* ordered Mg₀.₇₅Zn₀.₂₅O (Pmmm, No. 47), +2.4% biaxial strain in the (001) plane: vdW-DF2 average volume per atom 10.6 Å^3/atom
* Zn₃BeTe₂S₂ (C2, No. 5): DFT (PBEsol) average volume per atom 21.7 Å^3/atom
* AuPd₂Hf (Fmmm, No. 69): vdW-DF2 average volume per atom 18.3 Å^3/atom
* Ga₂NiV (P4/mmm, No. 123): hybrid DFT (HSE06) average volume per atom 12.8 Å^3/atom
* Au₂La₂Mg₂Si₃Ge (C2, No. 5): HISS average volume per atom 20.1 Å^3/atom
* SnMgTe₂ (R3̄m, No. 166): DFT (r2SCAN) average volume per atom 29.5 Å^3/atom
* Co₄Zr₃Ge₄ (Immm, No. 71), -0.8% biaxial strain in the (001) plane: hybrid DFT (HSE06) average volume per atom 14.5 Å^3/atom
* L12 Pd3Sn (Pm-3m), +0.75% biaxial strain in the (111) plane: SG4 average volume per atom 15.8 Å^3/atom [experiment: unstrained Pd3Sn (Pm-3m): volume 15.61 Å³/atom (diffraction)]
* AlMo (Cmmm, No. 65): DFT (r2SCAN) average volume per atom 15.1 Å^3/atom
* Zn₃MgSTe₃ (Pmm2, No. 25): MS0 average volume per atom 27.0 Å^3/atom
* InScY₄N₆ (Pm, No. 6): hybrid DFT (HSE06) average volume per atom 13.7 Å^3/atom
* AuAl (P3̄m1, No. 164), 2 + 2 superlattice: DFT (r2SCAN) average volume per atom 16.9 Å^3/atom
* ordered Cd₀.₆Mg₀.₄S (R3m, No. 160): DFT (r2SCAN) average volume per atom 24.3 Å^3/atom
* AuAgIr₂Lu₄C₂ (I4/mmm, No. 139): DFT (r2SCAN) average volume per atom 18.0 Å^3/atom
* cubic BAs (F4̄3m, No. 216): DFT (PBEsol) average volume per atom 13.6 Å^3/atom [experiment: volume 13.63 Å³/atom (diffraction)]
* MgRu2ZnGa2 (P-3m1): BEEF-vdW average volume per atom 14.9 Å^3/atom